We ran DFT-PBE on SnGeSi2O8 (P1) (-0.5% biaxial strain in the (001) plane) and found that its a-axis lattice constant is 5.121 angstrom, its unit cell dimension b is 5.132 angstrom, its c lattice constant is 7.425 angstrom, its ρ is 3.196 g/cm^3, its avg. NN distance r_NN is 1.691 angstrom and its shortest bond length from Sn to its first coordination sphere is 1.955 angstrom.
We ran DFT-r2SCAN on Hf2ZrTi2N5 (Imm2) (-0.8% biaxial strain in the (100) plane) and found that its a-axis lattice constant is 3.154 angstrom, its unit cell dimension b is 4.404 angstrom, its c lattice constant is 15.56 angstrom, its ρ is 9.436 g/cm^3, its avg. NN distance r_NN is 2.193 angstrom and its shortest bond length from Ti to its first coordination sphere is 2.182 angstrom.
We ran DFT-PBE on LuFe2C (P6222) and found that its a-axis lattice constant is 4.884 angstrom and its c lattice constant is 7.253 angstrom.
When MoSSe (P-3m1) ((0001) in-plane biaxial strain of -4.5%) is calculated with PBE+D3(BJ), the a-axis lattice constant is 3.067 angstrom, the c lattice constant is 12.64 angstrom, the ρ is 6.677 g/cm^3, the avg. NN distance r_NN is 2.417 angstrom, the shortest bond length from Mo to its first coordination sphere is 2.375 angstrom and the largest Mo–ligand distance in the first coordination shell is 2.502 angstrom.
When Hf5Nb3C8 (P4/mmm) (P4/mmm configuration, 17% heteroatomic pairs) is calculated with DFT-PBEsol, the a-axis lattice constant is 3.218 angstrom, the c lattice constant is 18.20 angstrom, the ρ is 11.16 g/cm^3 and the avg. NN distance r_NN is 2.244 angstrom.
When MnCoPd3Ni3 (P-4m2) is calculated with DFT-PBEsol, the a-axis lattice constant is 3.665 angstrom, the c lattice constant is 7.399 angstrom, the ρ is 10.18 g/cm^3, the avg. NN distance r_NN is 2.534 angstrom, the shortest bond length from Co to its first coordination sphere is 2.506 angstrom and the largest Co–ligand distance in the first coordination shell is 2.592 angstrom.
When monoclinic AgSbS2 (C2/c) (under uniaxial strain of +1.5% in the [001] direction) is calculated with DFT-r2SCAN, the a-axis lattice constant is 12.73 angstrom, the unit cell dimension b is 4.583 angstrom, the c lattice constant is 13.46 angstrom, the ρ is 5.025 g/cm^3, the avg. NN distance r_NN is 2.457 angstrom and the shortest bond length from Ag to its first coordination sphere is 2.390 angstrom. Experiment gives AgSbS2 (C2/c) a = 12.859, c = 13.227 Å (295 K, powder XRD, on the paper's own axes). Experiment gives unstrained AgSbS2 (miargyrite, C2/c) a density of 5.29 g/cm³ (calculated from X-ray cell).
When YNi9Ga4 (I4/mcm) is calculated with DFT-PBE, the a-axis lattice constant is 7.975 angstrom and the c lattice constant is 11.62 angstrom.
When Ga5AlN6 (P31m) ((0001) in-plane biaxial strain of +4.5%) is calculated with DFT-PBEsol, the a-axis lattice constant is 5.735 angstrom, the c lattice constant is 5.043 angstrom, the ρ is 5.313 g/cm^3, the avg. NN distance r_NN is 1.950 angstrom, the shortest bond length from Al to its first coordination sphere is 1.907 angstrom and the largest Al–ligand distance in the first coordination shell is 1.949 angstrom.
We ran DFT-PBE on Pt5Ni3Ge2Si6 (Pm) (under uniaxial strain of +2.4% in the [100] direction) and found that its a-axis lattice constant is 5.676 angstrom, its unit cell dimension b is 3.494 angstrom, its c lattice constant is 11.82 angstrom, its ρ is 10.38 g/cm^3, its avg. NN distance r_NN is 2.389 angstrom and its shortest bond length from Pt to its first coordination sphere is 2.403 angstrom.
We ran DFT-r2SCAN on ordered PbS0.5Se0.5 (P4/nmm) (under uniaxial strain of -1.6% in the [001] direction) and found that its a-axis lattice constant is 4.304 angstrom, its c lattice constant is 11.98 angstrom, its ρ is 7.859 g/cm^3, its avg. NN distance r_NN is 2.959 angstrom, its shortest bond length from Pb to its first coordination sphere is 2.920 angstrom and its largest Pb–ligand distance in the first coordination shell is 3.068 angstrom.
We ran PBE+U on Mn2Sb2Ga2O9 (Pbam) and found that its a-axis lattice constant is 8.247 angstrom, its unit cell dimension b is 8.653 angstrom and its c lattice constant is 5.882 angstrom.
We ran DFT-PBEsol on MnFe5Ni6 (P4/mmm) (-1% biaxial strain in the (001) plane) and found that its a-axis lattice constant is 2.435 angstrom, its c lattice constant is 21.46 angstrom, its ρ is 8.961 g/cm^3, its avg. NN distance r_NN is 2.435 angstrom, its shortest bond length from Mn to its first coordination sphere is 2.435 angstrom and its largest Mn–ligand distance in the first coordination shell is 2.466 angstrom.
When NdNi2Si2 (I4/mmm) is calculated with DFT-PBEsol, the a-axis lattice constant is 3.965 angstrom, the c lattice constant is 9.606 angstrom, the ρ is 6.990 g/cm^3 and the avg. NN distance r_NN is 2.452 angstrom. As measured, it has a = 4.022, c = 9.598 Å (diffraction).
We ran DFT-r2SCAN on Zn3CdS2SeTe (Cm) ((001) in-plane biaxial strain of +0.5%) and found that its a-axis lattice constant is 13.45 angstrom, its unit cell dimension b is 8.162 angstrom, its c lattice constant is 9.709 angstrom, its ρ is 4.998 g/cm^3, its avg. NN distance r_NN is 2.432 angstrom and its shortest bond length from Te to its first coordination sphere is 2.581 angstrom.
We ran DFT-r2SCAN on Ag3Cu3Sn2 (P-6m2) (under uniaxial strain of +2.4% in the [1-100] direction) and found that its a-axis lattice constant is 5.938 angstrom, its c lattice constant is 4.453 angstrom, its ρ is 9.324 g/cm^3, its avg. NN distance r_NN is 2.780 angstrom, its shortest bond length from Sn to its first coordination sphere is 2.819 angstrom and its largest Sn–ligand distance in the first coordination shell is 2.971 angstrom.